FeOCl-type TiOCl (Pmmn): calculated and measured properties

Band gap. In the lab it is 2.0 eV (orthorhombic FeOCl type, optical spectroscopy). Calculations give 2.30 eV with hybrid DFT (HSE06) and 0.00 eV with DFT (PBE).

Formation energy. In the lab it is -180 kcal/mol, or -2.6 eV/atom (formation enthalpy, 298 K). Calculations give -2.621 eV/atom with hybrid DFT (HSE06) and -2.335 eV/atom with DFT (PBE).

Density. Measurements give 3.14 g/cm³ (orthorhombic). Calculations give 2.84 g/cm³ with hybrid DFT (HSE06) and 2.92 g/cm³ with DFT (PBE).

Volume. Measurements give 17.06 Å³/atom (diffraction) and 17.14 Å³/atom (diffraction). Calculations give 18.81 Å³/atom with DFT (PBE) and 19.25 Å³/atom with hybrid DFT (HSE06).